Q: What does SevenNet-l3i5 (machine-learned potential) give for PdAgCu in P3m1?
A: The elastic constant C44 is 31.53 GPa, the Poisson's ratio (Hill average) is 0.370, the longitudinal speed of sound in a polycrystal is 4.262 km/s, the transverse speed of sound in a polycrystal is 1.937 km/s and the elastic Debye temperature is 262.7 K.

Q: What does optB88-vdW give for BaWF6 in Fm-3m (+2% uniaxial strain along [001]) (remark: doubtful: the average over energy may be far from the value at the Fermi level itself, and can even change the other way)?
A: The density of states within about 0.2 eV of the Fermi level is 1.951 states/eV per atom.

Q: What does r²SCAN give for ZrTiNb4Mo6 in C2/m?
A: The volume is 16.8 Å³/atom.

Q: What does HSE give for CdSnPAs in I2_12_12_1 (-2% biaxial strain in the (100) plane)?
A: The calculated band gap is 0.77 eV.

Q: What does r²SCAN+rVV10 give for AlRhPdZn in F-43m?
A: The volume is 13.4 Å³/atom.

Task: estimate the r²SCAN+rVV10 result for HfPtS3Te in P3m1.
Answer: formation energy -0.93 eV/atom

Q: What does r²SCAN give for In4N3Sb in Pmm2?
A: The volume is 19.1 Å³/atom.

Task: estimate the HSE result for HfTaGe4 in C2/m.
Answer: formation energy -0.24 eV/atom

Task: estimate the GGA-PBEsol result for Sr3CaMg2 in P4/mmm.
Answer: volume 38.9 Å³/atom

Q: What does GGA-PBEsol give for RhPt2Cd in C2/m?
A: The calculated band gap is 0.00 eV.

Task: estimate the PET-MAD-S 1.6 (machine-learned potential) result for Pb2Sn2HgTe5 in Cm.
Answer: volume 34.1 Å³/atom

Task: estimate the RPA@r²SCAN result for GaN in P63/mmc.
Answer: energy relative to the wurtzite structure 622.8 meV/atom

Q: What does r²SCAN give for Ti3ZrRu4 in Pmmm (on the lattice of Ti3NbRu4)?
A: The resistivity at 300 K is 5.8 μΩ cm.

Task: estimate the GGA-PBEsol result for Zn4SeS3F4 in P1.
Answer: lowest optical phonon at the zone centre (negative if imaginary) 34.11 cm⁻¹, mean electronic relative permittivity 3.607 and long-wavelength refractive index (mean over directions) 1.899

Q: What does GGA-PBEsol give for InGa3P3As in Cm?
A: The volume is 22.0 Å³/atom.

Q: What does r²SCAN give for Mg2SrWO6 in C2/m?
A: The volume is 13.3 Å³/atom.

Task: estimate the GGA-PBEsol result for CsSrCO3F in P-6m2.
Answer: calculated smallest direct gap 4.361 eV

When Li2GeO3 (Cmc21) is measured, the optical gap is 6.0 eV.
Task: estimate the DSH result for lithium metagermanate (Li2GeO3) in P2_12_12_1.
Answer: calculated band gap 7.62 eV

Q: What does DD-r²SCANH give for RbIrS2 in P-3m1 (on the lattice of KIrS2)?
A: The calculated smallest direct gap is 2.613 eV.

Task: estimate the HSE result for LaYBi in Fmmm.
Answer: volume 30.9 Å³/atom

Q: What does vdW-DF3-opt1 give for sphalerite (zinc sulfide) (+2% uniaxial strain along [001], other dimensions held)?
A: The energy relative to the unstrained cell is 1.658 meV/atom and the uniaxial stress, positive in tension is 2.067 GPa.

Q: What does HSE give for Ir3Pd in R-3m?
A: The calculated band gap is 0.00 eV.

Q: What does PBEsol+D3 give for KMg4Bi3 in R-3m?
A: The volume is 30.8 Å³/atom.

Q: What does HSE give for MgZnS2 in I-42d (+2% uniaxial strain along [110])?
A: The lattice constant a is 5.611 Å, the lattice constant c is 10.90 Å, the density is 2.977 g/cm³, the mean distance to the nearest neighbour is 2.381 Å, the shortest distance from S to its first shell of neighbours is 2.359 Å and the longest distance from S to its first shell of neighbours is 2.457 Å.

Task: estimate the GW (G0W0@HSE06) result for barium zinc oxysulfide (BaZnOS) in P6_3mc.
Answer: calculated smallest direct gap 4.242 eV

Q: What does GGA-PBEsol give for TaPd2 in Cmcm (-0.8% biaxial strain in the (001) plane)?
A: The longest distance from Ta to its first shell of neighbours is 2.790 Å and the strain normal to the (001) plane is 0.790 %.

Task: estimate the SevenNet-l3i5 (machine-learned potential) result for In2Sc2Zr in I4/mmm (remark: doubtful: the cell is unstable against strain in DFT).
Answer: elastic constant C44 2.24 GPa and Poisson's ratio (Hill average) 0.431

Q: What does GGA-PBEsol give for BaSrAgGe in R3m (remark: without LO-TO splitting)?
A: The highest zone-center phonon is 172 cm-1.

Q: What does PET-OMAD-S (machine-learned potential) give for In2AlSb3 in I-4m2?
A: The elastic constant C44 is 30.89 GPa, the Poisson's ratio (Hill average) is 0.283, the Vickers hardness (empirical estimate) is 3.513 GPa, the longitudinal speed of sound in a polycrystal is 3.817 km/s, the transverse speed of sound in a polycrystal is 2.100 km/s and the elastic Debye temperature is 218.1 K.

Task: estimate the MACE-MPA-0 (machine-learned potential) result for SnZrPb2O7 in C2.
Answer: formation energy -1.68 eV/atom

Task: estimate the BEEF-vdW result for Ca4MgZnO6 in C2/m.
Answer: volume 12.8 Å³/atom

Task: estimate the HSE result for Au2Ag8InSb in C2/m.
Answer: formation energy -0.05 eV/atom